formula & functional & V/N [Å³/atom] & expt. \\
\hline
portlandite calcium dihydroxide & LAK & 10.8 & volume = 10.96 Å³/atom (diffraction) \\